Task: estimate the band alignment in G0W0 (on r²SCAN's bands) result for a (011)-oriented surface of CrVO4-type InVO4.
Answer: ionization energy (G0W0) 9.30 eV and EA (G0W0, most stable surface) 3.96 eV

Task: estimate the r²SCAN+rVV10 result for a (100)-oriented surface of CrTiO5 (C2/c) (treated as non-magnetic).
Answer: specific surface energy 0.54 J/m2

Q: What does r²SCAN give for LaRuGa (P4/nmm)?
A: The formation enthalpy is -0.60 eV per atom.

In the lab, TiO2 (rutile, P42/mnm) shows a formation enthalpy of -944.75 kJ/mol (298.15 K, oxygen combustion calorimetry).
Q: What does r²SCAN give for columbite TiO2?
A: The formation enthalpy is -3.33 eV per atom.

Q: What does r²SCAN give for CsBi2F7 (Immm)?
A: The E_ST(h⁺) is 0.78 eV, the energy of the self-trapped hole level above the valence band maximum is 2.11 eV and the activation energy for hole hopping is 0.26 eV.

Task: estimate the r²SCAN+rVV10 result for PtGeS (Pca21) (treated as non-magnetic).
Answer: ρ 9.79 g/cm³ and atomisation energy per atom 5.11 eV per atom

Q: What does r²SCAN+rVV10 give for CsPd3Pb5 (P6/mmm) (treated as non-magnetic)?
A: The theoretical energy band gap is 0.00 eV.

Task: estimate the drift-diffusion with the PBEsol/HSE06 barrier result for the WC-gated stack (high-k: 2.6 nm HfO2, IL: 0.7 nm SiO2) with 2 contact-plane Re.
Answer: gate threshold voltage 0.268 V and channel sheet carrier density 5.66 10¹²/cm²

Task: estimate the r²SCAN+D4 result for CuAlTe2 (P-42m).
Answer: magnetic moment per atom 0.00 μB per atom

Q: What does r²SCAN give for Zr6Nb2C7 (Fm-3m)?
A: The formation enthalpy is -0.85 eV per atom.

Task: estimate the HSE06 defect energies in mass-action equilibrium result for Cu2O grown at 920 °C (anion share 1) with Li at a doping level of 10^17 cm⁻³.
Answer: log10 of the compensating charge density in cm⁻³ 14.41

When NaMoO2(PO4) (P21/c) is measured, the volume is 12.76 Å³/atom (diffraction).
Q: What does LDA give for NaMoO2(PO4) (Fddd) (compare: structure)?
A: The DFT-LDA atomic volume is 13.98 Å³/atom and the LDA-calculated formation enthalpy ΔH_f at 0 K is -2.368 eV per atom.

Q: What does r²SCAN give for BaLu2O4 (Pnma)?
A: The magnetic moment per atom is 0.00 μB per atom.

Q: What does a learned potential, on slabs that it relaxed and DFT didn't give for ZnO (P63mc)?
A: The average surface energy of the equilibrium crystal shape from slabs relaxed with a machine-learned potential rather than DFT is 1.61 J/m2, the Wulff area fraction of the main facet family from slabs relaxed with a machine-learning potential but not with DFT is 36 %, the Wulff shape flatness (MLIP-relaxed slabs, no DFT relaxation) is 1, the elongation of the Wulff construction from slabs optimized with a machine learning interatomic potential but not with DFT is 2.09 and the sphericity Ψ of the Wulff construction from slabs optimized with a machine-learned interatomic potential and not with DFT is 0.89.

Task: estimate the r²SCAN result for a (100)-oriented surface of TaON (Pca21).
Answer: specific surface energy 1.65 J/m2

Q: What does r²SCANh give for Ba5Nb2O10 (C2)?
A: The theoretical smallest direct gap is 3.93 eV and the ρ is 6.15 g/cm³.

Task: estimate the r²SCAN result for RhIr4CuIn2B2 (P4/mbm).
Answer: average volume per atom 13.3 Å³/atom

Q: What does r²SCAN give for Lu4Pd3 (P-3)?
A: The ρ is 10.77 g/cm³, the decomposition energy (negative if stable) is 92 meV per atom, the atomisation energy per atom is 4.96 eV per atom and the total DOS at the Fermi energy is 0.71 per eV per atom.

Q: What does HSE06 give for Ca2PCl (C2/c)?
A: The theoretical smallest direct gap is 2.19 eV.

Q: What does r²SCAN+rVV10 give for Pd2TlPb4Bi (Cc)?
A: The ρ is 11.75 g/cm³, the decomposition energy (negative if stable) is 19 meV per atom, the atomisation energy per atom is 3.43 eV per atom and the total DOS at the Fermi energy is 0.43 per eV per atom.

Q: What does r²SCAN give for β-LiRhO2?
A: The shear modulus of elasticity is 51 GPa and the tensile modulus is 137 GPa.

Task: estimate the r²SCAN result for Re2Os2Pt (Cmcm).
Answer: magnetic moment per atom 0.00 μB per atom

Task: estimate the ΔSCF with r²SCAN result for h-BN with C substitutions at B sites (0,0), (1,0), (2,0) and N sites (-1,-1), (0,0), (1,-1) under an applied strain of (−1%, −1%).
Answer: triplet energy relative to the ground state 1.28 eV

Q: What does RPBE give for the (001) surface of TiNb6S8 (P2/m)?
A: The energy of hydrogen adsorption with the revised Perdew–Burke–Ernzerhof (RPBE) functional is -0.72 eV.

Q: What does band alignment in G0W0 (on r²SCAN's bands) give for the (001) surface of TlBi2O4Cl (P4/mmm)?
A: The ionization energy (G0W0) is 7.58 eV and the EA (G0W0, most stable surface) is 5.17 eV.

Task: estimate the PBE result for the (001) surface of KRh2As2 (I4/mmm).
Answer: specific surface energy 0.29 J/m2

Q: What does drift-diffusion with the PBEsol barrier (HSE06 oxide band edges) give for NbN on 1.4 nm HfO2 and 0.87 nm SiO2, oxygen plane with 3 N, contact plane with 4 Hf, second plane with 1 B?
A: The gate threshold voltage is -0.432 V and the channel sheet carrier density is 17.3 10¹²/cm².

Task: estimate the r²SCAN result for Gd3Y2Pt2Pb (C2/m).
Answer: formation enthalpy -0.85 eV per atom

Q: What does HSE (32% exact exchange) give for the O dopant in Al11Ga36In1N48 under an applied strain of +1.5%?
A: The mixing energy with respect to the strain-free binaries is 12 meV per cation.

Q: What does r²SCAN, averaged at 300 K give for TlGaF6 (Pmmm)?
A: The avg. m_h* is 5.21 m0.

Task: estimate the r²SCAN result for Gd3CNBr (P3m1).
Answer: ρ 8.20 g/cm³, decomposition energy (negative if stable) 55 meV per atom, atomisation energy per atom 5.58 eV per atom and total DOS at the Fermi energy 0.19 per eV per atom

Task: estimate the r²SCAN result for witherite (BaCO3).
Answer: magnetic moment per atom 0.00 μB per atom